Computed values

r2SCAN meta-GGA predicts that tetragonal In2N (P4/nmm, no. 129) has a volume per atom of 19.6 Å3/atom.
r2SCAN meta-GGA gives orthorhombic B3O3N (Pmc21, no. 26) a volume per atom of 6.7 Å3/atom.
r2SCAN+U predicts that triclinic cobalt pyroarsenate (P1, no. 1) has a volume per atom of 12.1 Å3/atom. Experimentally, Co2As2O7 (P-1) has a volume of 11.81 Å³/atom (295 K, diffraction).
r2SCAN+U predicts that orthorhombic CaNiIn2O5 (Pmc21, no. 26) has a volume per atom of 12.0 Å3/atom.
r2SCAN+rVV10 gives tetragonal lanthanum(III) telluride (P42/nmc, no. 137) a volume per atom of 35.7 Å3/atom.
r2SCAN meta-GGA predicts that monoclinic In3Ge2 (P21/m, no. 11) has a volume per atom of 25.8 Å3/atom.
r2SCAN+rVV10 predicts that monoclinic vanadium(V) oxide (C2/m, no. 12) has a volume per atom of 12.5 Å3/atom. Measurements on V2O5 (Pmmn) find a volume of 12.65 Å³/atom (diffraction).
r2SCAN meta-GGA predicts that orthorhombic Ba5CuC2O2 (Immm, no. 71) has a volume per atom of 31.5 Å3/atom.